First-principles data

## MnAuCaSi2 in #119
DFT (PBEsol) results
near-Fermi-level density of states (DOS, window half-width ≈ 0.2 eV): 0.603 states/eV per atom
spin polarisation of the electronic states near the Fermi level: -13.29 %
polycrystalline shear modulus in the Voigt-Reuss-Hill approximation: 51.74 GPa
aggregate Young's modulus Y (VRH): 131.4 GPa
elastic tensor component C11: 163.7 GPa
elastic tensor component C12: 40.68 GPa

## wolframite-type MgMoO4 in P2/c
WC results
conduction-band effective mass: 1.84 m_e

## Zr3Cd2O8 in #12, -2.4% strain along the [001] axis, no transverse cell relaxation
hybrid DFT (HSE06) results
theoretical lowest direct bandgap: 5.129 eV

## Ga3AlPBi3 in #38
DFT (PBEsol) results
near-Fermi-level density of states (DOS, window half-width ≈ 0.2 eV): 0.126 states/eV per atom
polycrystalline shear modulus in the Voigt-Reuss-Hill approximation: 21.73 GPa
aggregate Young's modulus Y (VRH): 56.54 GPa
Poisson's ratio νH in the Hill approximation: 0.301
vL (polycrystal): 3.432 km s⁻¹
transverse elastic wave velocity in the polycrystal: 1.832 km s⁻¹

## stannite-type copper manganese tin selenide, under biaxial strain of -1% in the (001) plane
DFT (r2SCAN) results
near-Fermi-level density of states (DOS, window half-width ≈ 0.2 eV): 0.045 states/eV per atom
spin polarisation of the electronic states near the Fermi level: 59.20 %
largest local magnetic moment (spin contribution): 4.387 μB
strain energy per atom: 0.994 meV atom⁻¹
⟨σ∥⟩ (tension positive): -0.676 GPa

## Co2LaAs2 in #69
r2SCAN+rVV10 results
total magnetic moment per atom: 0.39 μB/atom
experimental value: Co2LaAs2 (I4/mmm): saturation moment per atom = 0.2 μB (single crystal, 2 K, magnetization against field)

## AlB5Sb5As in #6
hybrid DFT (HSE06) results
theoretical lowest direct bandgap: 1.183 eV
hole effective mass (harmonic mean over directions): 0.223 m_e

## NiPdGe in #129, under biaxial strain of +1.5% in the (110) plane, other dimensions fixed
DFT (PBEsol) results
remark: without LO-TO splitting
highest optical phonon frequency at Γ: 287 cm^-1